rev-vdW-DF2 run on Sn (Ia-3), -1% uniaxial strain along [001] finished: average volume per atom = 33.9 Å3/atom; vs lab value: unstrained Sn (I41/amd): volume 27.06 Å³/atom (298 K, diffraction)
DFT-PBE run on YZnGaO4 (R3m) finished: average volume per atom = 12.8 Å3/atom
SevenNet-l3i5 (machine-learned potential) run on Ru2NiAl (Fm-3m), at 6 GPa finished: average volume per atom = 12.7 Å3/atom
DFT-PBEsol run on ordered Sn0.5Si0.5O2 (I41/a) finished: average volume per atom = 9.8 Å3/atom
r2SCAN+D4 run on Cd2SSe (P4/mmm) finished: average volume per atom = 21.4 Å3/atom
DFT-PBE run on ZrSn2N4 (Pm) finished: average volume per atom = 17.2 Å3/atom
PW91 run on high-temperature clinoenstatite (magnesium metasilicate), (001) biaxial strain, ε = +3% finished: average volume per atom = 11.6 Å3/atom; vs lab value: unstrained MgSiO3 (Pbca): volume 10.42 Å³/atom (diffraction)
PET-OMat-S (machine-learned potential) run on mercury telluride (I-4m2) finished: average volume per atom = 28.7 Å3/atom; vs lab value: HgTe (F-43m): volume 34.01 Å³/atom (diffraction)